Computed values

When Sb2Te3 (No. 166) (at 3 GPa) is calculated with PBE0, the calculated bandgap is 0.00 eV. Experiment gives Sb2Te3 (rhombohedral, R-3m) at ambient pressure a band gap of 0.3 eV. We ran PBEsol on anti-K2NiF4-type Ca4OSb2 and found that its unit cell dimension a is 4.648 angstrom, its c-axis length is 16.14 angstrom, its ρ is 3.998 g cm⁻³ and its mean nearest-neighbour distance is 2.658 angstrom. In the lab, it shows a = 4.677, c = 16.342 Å (diffraction). We ran r2SCAN on beta-quartz GeO2 and found that its atomic volume is 16.3 A^3/atom. Experiment gives GeO2 (P42/mnm) a volume of 9.21 Å³/atom (diffraction). When a two-dimensional structure of MoSe2 (in-plane εxx = εyy = -1%) is calculated with GFN1-xTB (tight binding), the lowest q = 0 optical phonon frequency ν_opt (minus sign if imaginary) is 142.1 cm-1. When NiSi2Zr (No. 26) (under biaxial strain of +0.5% in the (100) plane) is calculated with MACE-MPA-0 (machine-learned potential), the atomic volume is 15.0 A^3/atom. When AlLa2O6Ru (No. 123) is calculated with PBE, the DOS within ~0.2 eV of EF is 0.281 states/eV per atom, the degree of spin polarisation around EF is -32.65 % and the largest local spin magnetic moment μ_spin is 0.607 μB. When AsH3Mg3 (No. 221) is calculated with LDA, the orientationally averaged effective hole mass (harmonic average) is 0.629 m0. When beta′-AgMg (at 8 GPa) is calculated with PBEsol, the atomic volume is 16.2 A^3/atom. Experimentally, AgMg (Pm-3m) at ambient pressure has a volume of 17.64 Å³/atom (diffraction). We ran PBE on ordered In0.5Ga0.5P0.5Sb0.5 (No. 160) and found that its DOS within ~0.2 eV of EF is 0.157 states/eV per atom and its average vF is 3.610 10⁵ m/s. We ran revPBE on ordered Mo0.375W0.625N (No. 164) (remark: doubtful: it includes the strain energy of another functional's geometry) and found that its formation enthalpy is -0.13 eV per atom. We ran LDA+U on K2MgCrF6 (I4/mmm) and found that its largest local spin magnetic moment μ_spin is 3.107 μB. When S5TaV (No. 25) is calculated with SevenNet-l3i5 (machine-learned potential) (remark: doubtful), the atomic volume is 20.5 A^3/atom. We ran PBEsol on K2NiF4-type F4MnRb2 and found that its average electron effective mass is 0.48 m0. We ran PET-OMat-S (machine-learned potential) on PtCo3Ge4 (Pm) (remark: without LO-TO splitting) and found that its top zone-centre optical mode is 293 cm-1. We ran PBEsol on Hf2O9Pb3Zr (No. 8) and found that its atomic volume is 14.3 A^3/atom. We ran SCAN on SnSi2C3 (I-4m2) and found that its atomic volume is 12.0 A^3/atom.